How well do first-principles methods describe UTeS (Pnma)?

### Net moment
| source | value | notes |
|---|---|---|
| r2SCAN | 0 μB/atom | calculated |
| experiment | 0.23 μB | saturation moment per atom, PbCl2 type |
| experiment | 0.54 μB | saturation moment per atom, 5 K, magnetisation |